DFT (PBE) gives sulfur substituting for nitrogen (next to 1 Si) in rhombohedral zinc silicon nitride (space group R3m) (1 of 14 replaced) (remark: doubtful) a substitution energy of 2.0 eV.

r2SCAN meta-GGA predicts that the (0 1 0) surface plane of orthorhombic MoAl2 (space group Cmmm) (12.1 Å thick film) has a mean density of states in a window of roughly ±0.2 eV centred on EF of 0.814 states/eV per atom.

r2SCAN+rVV10 predicts that a 2D sheet of monoclinic ordered In0.5Ga0.5Se (space group Cm) (2L) has an energy of cleavage of 0.4 J/m2.

DFT (PBEsol) predicts that the (11-20) surface plane of hexagonal CoCu (space group P-6m2) (4.9 Å thick film) has an electron work function of 4.5 eV.

HSE06@PBE gives orthorhombic ordered In0.75Al0.25P0.75As0.25 (space group Aem2) a calculated VBM–CBM gap of 1.6 eV.

DFT (PBEsol) predicts that F substituting for S (site 2 of 3) in TiSn3S4Se4 (space group Cm) (1 in 8) has a substitution energy of -2.9 eV.

MACE-MPA-0 (machine-learned potential) gives the (0 1 0) surface plane of orthorhombic Ti2NbN3 (space group Immm) (4.3 Å thick film) an E_surf of 1.4 J/m2.

r2SCAN meta-GGA predicts that a neutral Se-on-Pb antisite in rock-salt PbSe (space group Fm-3m) (32-atom cell) (remark: doubtful: the moment doesn't fit the electron count, so bands are partly filled on this k-mesh) has a total spin moment ms of the cell of 0.998 Bohr magnetons and a highest spin moment of any atom of 0.382 Bohr magnetons.

DFT (PBE) predicts that the (0 0 1) surface plane of FeSi-type chromium monosilicide (11.4 Å thick film) (remark: doubtful: it includes the strain energy of another functional's geometry) has an E_surf of 2.2 J/m2.

optB86b-vdW predicts that alpha′-Ag3In (space group Pm-3m) has a mean density of states in a window of roughly ±0.4 eV centred on EF of 0.316 states/eV per atom.

MACE-MPA-0 (machine-learned potential) predicts that bismuth substituting for selenium in tetragonal Pb3S2Se (space group I4/mmm) (1 of 5 replaced) has a substitution energy of 2.0 eV.

r2SCAN meta-GGA predicts that NiCuAl3 (space group P-3m1) has a mean density of states in a window of roughly ±0.2 eV centred on EF of 0.172 states/eV per atom.

DFT (PBEsol) predicts that monoclinic titanium orthosilicate (space group C2) has a mean Ti–neighbor distance (4 nearest neighbors) of 1.801 angstrom.

DFT (PBEsol) gives the (1 0 0) surface plane of monoclinic Sn2ZnO3 (space group C2/m) (8.9 Å thick film) an EA of 3.1 eV.

r2SCAN meta-GGA predicts that TaNbN2 (space group Pc) has a mean atomic volume of 11 A^3/atom.

DFT (PBEsol) predicts that the (0 1 0) surface plane of monoclinic ordered Cd0.6Hg0.2Zn0.2Te (space group Cm) (9.1 Å thick film) has an EA of 3.9 eV.

HSE06 hybrid DFT gives a sheet of Si6As5P a calculated VBM–CBM gap of 2.2 eV.

PET-OMat-S (machine-learned potential) predicts that trigonal Sn2SiGe3 (space group P3m1) has a ΔHf of 0.1 eV per atom.

When Al2O3 (R-3c) is measured, the mean surface energy is 1 J/m² (from equilibrium with liquid nickel, sessile drop). DFT (PBE) gives the (0001) surface plane of alpha-aluminum(III) oxide (space group R-3c) (4.3 Å thick film) (remark: doubtful: it includes the strain energy of another functional's geometry) an E_surf of 1.7 J/m2.

In the lab, undoped AlN (2H, P63mc) shows a band gap of 6.2 eV (300 K). DFT-LDA gives tin substituting for aluminum in wurtzite aluminium nitride (space group P6_3mc) (1 of 18 replaced) a calculated maximum bandgap in the neighbourhood of the Fermi energy of 2.983 eV and a calculated energy separation between the highest filled and lowest empty states of 0.000 eV.

DFT (PBE) gives Cd5ZnSSe5 (space group Pm) a calculated maximum bandgap in the neighbourhood of the Fermi energy of 0.529 eV and a calculated energy separation between the highest filled and lowest empty states of 0.529 eV.

MS2 gives trigonal In5GaN6 (space group P31m) a calculated energy separation between the highest filled and lowest empty states of 0.000 eV.

DFT (PBE) predicts that triclinic Al5In3Ga4As12 (space group P1) has a mean Al–neighbor distance (4 nearest neighbors) of 2.488 angstrom.

HSE06 hybrid DFT predicts that germanium substituting for indium (next to 1 As and 3 P) in trigonal ordered InP0.5As0.5 (space group P3m1) (x_Ge = 5.56%) has a highest spin moment of any atom of 0.098 Bohr magnetons.

PBEsol+D3(BJ) gives a neutral tellurium interstitial in trigonal Cd2Sb2Te5 (space group P-3m1) (36 atoms per supercell, pure elements as reference) (remark: doubtful: it includes the strain energy of another functional's geometry) a formation enthalpy of 2.2 eV.

Experimentally, HfN (Fm-3m) has a work function of 3.7 eV. DFT (PBE) predicts that the (10-10) surface plane of hexagonal hafnium(III) nitride (space group P6_3/mmc) (13.6 Å thick film) has an electron work function of 3.8 eV.

SevenNet-0 (machine-learned potential) gives AlIn3C2O2 (space group P3m1) a bulk modulus K of 118 GPa.

HSE06 hybrid DFT predicts that a 2D sheet of CrSiTeS2 (remark: not the ground state) has a highest spin moment of any atom of 3.230 Bohr magnetons.

mBJ predicts that a neutral vacant nitrogen site in rhombohedral Al2NP (space group R3m) (28 atoms/cell) has a highest spin moment of any atom of 0.050 Bohr magnetons.

Measurements on SiO2 (P6222) find a volume of 13.23 Å³/atom (diffraction). DFT (PBE) predicts that high quartz (silicon(IV) oxide) has a mean atomic volume of 14 A^3/atom.

PET-OMat-S+D3(BJ) (machine-learned potential) predicts that Bi substituting for Sn in HfSnS4 (space group P-3m1) (1 in 4) has a substitution energy of 1.4 eV.

PET-MAD-S 1.6 (machine-learned potential) gives monoclinic Ga2AlPAs2 (space group Pm) a bulk modulus K of 69 GPa.